Calculated properties

Calculations on InCs2F5 [No. 123] with r2SCAN yield a static dielectric constant κ of 6.6. Calculations on K2PtCl6-type rubidium hexachlorotellurate with r2SCAN+rVV10 yield a static dielectric constant κ of 7.5. Calculations on mercury indium sulfide thiospinel with r2SCAN yield a static dielectric constant κ of 18.0. Calculations on lanthanum tantalum oxynitride [No. 26] with r2SCAN yield a static dielectric constant κ of 103.0. In experiments on LaTaON2 (alloy, C2/m), the static permittivity is 200. With r2SCAN, we obtain for Li6Zr4S11 [P-1] a static dielectric constant κ of 49.7. Calculations on ZnInGaSe4 [I-4] with r2SCAN+rVV10 yield a static dielectric constant κ of 10.2. With r2SCAN+rVV10, we obtain for copper cadmium germanium sulfide [No. 7] a static dielectric constant κ of 10.2. With r2SCAN, we obtain for stibiotantalite (TaSbO4) a static dielectric constant κ of 67.2. Calculations on ilmenite NaBiO3 [R-3] with r2SCAN yield a static dielectric constant κ of 9.6. With r2SCAN, we obtain for Ra3Ga3NbSi2O14 [P1] a static dielectric constant κ of 11.7. Calculations on NbCuCl6 [No. 148] with r2SCAN yield a static dielectric constant κ of 26.9. Calculations on AgSrP [No. 194] with r2SCAN yield a static dielectric constant κ of 21.4. Calculations on LiGeBO4 [P63] with r2SCAN+rVV10 yield a static dielectric constant κ of 4.6. Measurements on LiGeBO4 (I-4) find a static permittivity of 6.28 (polycrystal, 97% dense, Hakki-Coleman microwave resonator). With r2SCAN+rVV10, we obtain for K2SiSb2 [No. 72] a static dielectric constant κ of 10.6. With r2SCAN+rVV10, we obtain for hafnium silicate [No. 141] a static dielectric constant κ of 11.5. Measurements on it find a static permittivity of 9.71 (powder, LCR meter at 1 MHz). With r2SCAN, we obtain for LuBF6 [No. 62] a static dielectric constant κ of 4.6.